{"formula": "Sc2Al2C2Ge", "sg": "R3m", "xc": "DFT-LDA", "remark": "doubtful: it includes the strain energy of another functional's geometry", "heat of formation [eV atom⁻¹]": 0.08}
{"formula": "wurtzite ZnTe", "xc": "DFT (PBE)", "remark": "without LO-TO splitting", "highest-frequency Γ mode without LO–TO splitting [cm^-1]": 171, "measured": "ZnTe (zinc blende, F-43m): highest zone-centre phonon 177 cm⁻¹ (single crystal, 300 K, off-resonance Raman)"}
{"formula": "Ge2Bi2S2Te3", "sg": "Cm", "xc": "PET-OMat-S (machine-learned potential)", "cell volume per atom [Å^3/atom]": 32.3}
{"formula": "SnGeSi14", "sg": "P-42m", "xc": "DFT (PBE)", "m_h* (harmonic average over directions) [m₀]": 0.209}
{"formula": "BN", "sg": "Fmm2", "case": "uniaxial [100] strain of +2.4%, laterally clamped", "xc": "GW (G0W0 from PBE)", "computed band gap [eV]": 5.00, "measured": "unstrained BN (hexagonal, P63/mmc): band gap 6.4 eV (approximate)"}
{"formula": "Bi3SbTe6", "case": "freestanding sheet", "xc": "revPBE+D3(BJ)", "E_vac − E_CBM [eV]": 4.17}
{"formula": "Rb2Pd3Se4", "sg": "Fddd", "case": "-0.5% [010] uniaxial strain", "xc": "vdW-DF-C09", "computed minimum direct energy gap [eV]": 0.996}
{"formula": "α-LiFeO2-type LiInO2", "xc": "DFT (PBEsol)", "m_h* (harmonic average over directions) [m₀]": 1.017}
{"formula": "NbMo2N3", "sg": "P-3m1", "xc": "DFT-LDA", "N(E) within ~0.4 eV of E_F [states/eV per atom]": 0.423}
{"formula": "Tl4PtNiH4", "sg": "P4/mmm", "xc": "DFT (PBEsol)", "computed band gap [eV]": 0.00}
{"formula": "GdAuIn", "sg": "P-62m", "xc": "CHGNet 0.3.0 (machine-learned potential)", "cell volume per atom [Å^3/atom]": 23.9, "measured": "volume 22.73 Å³/atom (diffraction)"}
{"formula": "AuAg3", "sg": "Cmmm", "case": "-1.5% [001] uniaxial strain", "xc": "DFT-LDA", "remark": "doubtful", "mean Fermi speed [10⁵ m/s]": 11.71}
{"formula": "WTeMo2O12", "sg": "P4", "case": "(100)-plane biaxial strain: -2.25%", "xc": "DFT (PBEsol)", "cell volume per atom [Å^3/atom]": 12.7}
{"formula": "VTiCN", "sg": "R3m", "xc": "DFT (r2SCAN)", "cell volume per atom [Å^3/atom]": 9.3}
{"formula": "ordered CdS0.5Se0.5", "sg": "P4/nmm", "xc": "rev-vdW-DF2", "heat of formation [eV atom⁻¹]": -0.55}
{"formula": "Ti3MoS8", "sg": "P-6m2", "xc": "PBE+D3(BJ)", "unit-cell parameter a [Å]": 3.258, "unit cell dimension c [Å]": 23.49, "ρ_calc [g/cc]": 3.814, "average nearest-neighbor distance [Å]": 2.416, "shortest S–X distance (X in the first shell) [Å]": 2.411, "first-shell S bond distance (max.) [Å]": 2.423}